{"compound": "GeSi2C2Sn", "space_group": "Cm", "method": "PET-OMAD-S (machine-learned potential)", "volume [Å3/atom]": 15.0}
{"compound": "ordered Sn₀.₇₅Si₁.₂₅C", "space_group": "Pm", "method": "PBE", "volume [Å3/atom]": 16.4}
{"compound": "Nb₂SiC", "space_group": "P4/mmm", "method": "PBE", "volume [Å3/atom]": 14.2}
{"compound": "ordered W₀.₅Mo₀.₅Si₂", "space_group": "Cmmm", "method": "SevenNet-l3i5 (machine-learned potential)", "volume [Å3/atom]": 13.6}
{"compound": "rhombohedral elemental antimony", "space_group": "R-3m", "method": "PET-OMAD-S (machine-learned potential)", "volume [Å3/atom]": 29.8, "experiment": "volume 30.20 Å³/atom (diffraction)"}
{"compound": "Bi₂MnCa", "space_group": "P4/nmm", "method": "PBEsol", "remark": "not the ground state", "volume [Å3/atom]": 25.8, "experiment": "volume 28.05 Å³/atom (diffraction)"}
{"compound": "SrPbTi2O6", "space_group": "Fm-3m", "method": "PBE", "volume [Å3/atom]": 12.4}
{"compound": "CuNi", "space_group": "Pm-3m", "method": "MEAM (force field)", "volume [Å3/atom]": 11.3}